First-principles data

formula & space group & case & method & result & observed \\
\hline
UWB4 & Cmmm & Hf substituting for U, 1 in 4 & LDA & density of states within about 0.4 eV of the Fermi level 0.693 states/eV per atom; largest spin moment on one atom 0.000 μB & - \\
Zr₃Ir & I-42m & (101) surface, 12.5 Å thick film & HSE06 & calculated band gap 0.00 eV & bulk Zr3Ir (I-42m): band gap = 0 eV (a metal, no gap) \\
KTaO₃ & R-3 & (11-20) surface, 5.4 Å thick film & r2SCAN & electron affinity 1.42 eV & - \\
LuScCF₂ & C2/m & - & PBEsol & electron effective mass 0.55 electron masses & - \\